As measured, CuCrO2 (R-3m) has a bulk modulus of 156.7 GPa (powder, high-pressure X-ray diffraction). When delafossite CuCrO2 (at the r2SCAN+U geometry) is calculated with RPA (remark: Reuss's bound; only a stand-in for this quantity), the bulk modulus is 157 GPa.
When YCu2 in No. 74 is calculated with rVV10, the bulk modulus is 80 GPa.
When Si (Fd-3m) is measured, the bulk modulus is 100 GPa (cubic). When diamond cubic Si in Fd-3m is calculated with r2SCAN0, the bulk modulus is 103 GPa.
Experimentally, CeO2 (Fm-3m) has a bulk modulus of 220 GPa (powder, high-pressure synchrotron X-ray diffraction). We ran AM05 on ceria (CeO2) in Fm-3m and found that its bulk modulus is 187 GPa.